Calculated properties

* ZrWSi<sub>2</sub> (Pmmm, no. 47): PET-OMAD-S (machine-learned potential) G<sub>VRH</sub> 68.07 GPa, polycrystalline Young's modulus (Hill) 179.9 GPa, ν<sub>VRH</sub> 0.322, longitudinal wave velocity of the polycrystalline aggregate 5.449 km/s, S-wave velocity of the polycrystalline material 2.794 km/s, Debye temperature derived from elastic moduli 371.5 K
* SrTi<sub>2</sub>HfO<sub>6</sub> (R32, no. 155): DFT-HSE06 largest on-site spin moment 0.604 μ_B
* m-lanthanum orthoniobate, +0.5% biaxial strain in the (010) plane: MACE-MPA-0 (machine-learned potential) E<sub>strain</sub> 0.492 meV atom⁻¹, mean in-plane stress (negative in compression) 1.072 GPa
* NaBaCrF6 (P-31c): PBE+U largest on-site spin moment 2.910 μ_B
* Ti3Ta2Nb3C4 (P3m1): DFT (LDA) calculated bandgap energy 0.00 eV
* δ′-dititanium nitride: DFT-PBE cell parameter a 4.148 Å, cell parameter along the c axis 8.873 Å, mass density 4.773 g/cm^3, ⟨d<sub>NN</sub>⟩ 2.052 Å, min. N–1NN distance 2.052 Å, longest N–X distance (X = first-shell neighbor) 2.081 Å [expt.: a = 4.14, c = 8.805 Å (diffraction); Ti2N (P42/mnm): density 4.91 g/cm³ (X-ray density)]
* CPb<sub>9</sub> (I-4, no. 82): DFT-r2SCAN (remark: doubtful: the result may have an error that comes from the set-up or the analysis) mean first-shell distance at the Pb site 3.067 Å
* Pt<sub>2</sub>Ge (P6<sub>3</sub>/mmc, no. 194), at 6 GPa: optB86b-vdW calculated bandgap energy 0.00 eV